Simulation summary

BaTb2O4 [P21/m]; hybrid DFT (HSE06) (remark: 4f levels left out); theoretical E_g 4.59 eV
Sn6As4OS [Pm]; DFT (r2SCAN); theoretical E_g 0.00 eV
Na3V(SO4)3 [R3c]; DFT (r2SCAN); average volume per atom 12.2 Å3/atom; vs expt.: Na3V(SO4)3 (R-3): volume 12.47 Å³/atom (293 K, diffraction)
CuTiRuO6 [Pna21]; DFT (r2SCAN); highest magnetic moment on any atom 1.17 μB; volume magnetization μ_0M 0.13 T; FM stabilisation energy against the most favourable competing order -130 meV per magnetic atom
L21 Ir2MnGa; DFT (r2SCAN); density 15.25 g/cm³; formation energy with respect to competing phases -20 meV atom⁻¹; cohesive energy per atom 5.56 eV atom⁻¹; density of states at the Fermi energy 0.28 per eV per atom
ε1-copper germanide; hybrid DFT (HSE06); average volume per atom 12.8 Å3/atom
WFeIr2 [Cmcm]; DFT (r2SCAN); bulk modulus B 298 GPa
KTi3ON3 [P4/nmm]; DFT (r2SCAN); E_form -1.90 eV atom⁻¹
MgTi2ON2 [I4/mmm]; DFT (r2SCAN); elastic shear modulus 179 GPa; tensile modulus 430 GPa
Ca6Ga2O [P21/c]; DFT (r2SCAN); theoretical E_g 0.00 eV
ordered Ga0.5Al1.5O3 [I41/amd]; hybrid DFT (HSE06); density 4.25 g/cm³; formation energy with respect to competing phases 46 meV atom⁻¹
ZnSc3InGa4TiO15 [P21], (10-3)-oriented surface; DFT (r2SCAN) (remark: with the H2O split); E_ads(H2O) -1.97 eV
LaP (lanthanum phosphide) [P63/mmc]; hybrid DFT (HSE06); magnetic moment 0.00 Bohr magnetons per atom
Fe3Hg [P42/mcm]; DFT (r2SCAN); density 10.68 g/cm³; formation energy with respect to competing phases 233 meV atom⁻¹; cohesive energy per atom 3.38 eV atom⁻¹; density of states at the Fermi energy 0.70 per eV per atom
La6Mg23 [Fm-3m]; DFT (r2SCAN); density 2.99 g/cm³; formation energy with respect to competing phases 22 meV atom⁻¹; cohesive energy per atom 2.29 eV atom⁻¹; density of states at the Fermi energy 0.75 per eV per atom
ScHf2Ti6N9 [R-3], (11-26)-oriented surface; DFT (r2SCAN); surface formation energy 1.51 J m-2
CaAl3 [P63/mmc], (11-24)-oriented surface; DFT (r2SCAN); surface formation energy 0.86 J m-2
LiGdHg14Be4Se20 [P1], (1-20)-oriented surface; r²SCAN+rVV10; surface formation energy 0.37 J m-2
NiPt3Si4 [Pmn21], (110)-oriented surface, spin polarization neglected; DFT (r2SCAN); surface formation energy 1.44 J m-2
Ni2PtGa [P4/mmm]; DFT-PBEsol; elastic shear modulus 86 GPa; tensile modulus 228 GPa
ZnVF7 [Imma]; r²SCAN+rVV10; E_form -2.82 eV atom⁻¹
Ca3Cd2As2Se2 [R-3m]; hybrid DFT (HSE06); theoretical E_g 1.89 eV
Li2SrRuSi [P4/nmm], (001)-oriented surface; learned potential, on a structure that it relaxed and DFT didn't; MLIP adsorption energy of H (MLIP-relaxed structure, no DFT relaxation) -0.66 eV
chalcopyrite Ga0.5Al0.5As, (211)-oriented surface; DFT (r2SCAN); surface formation energy 0.93 J m-2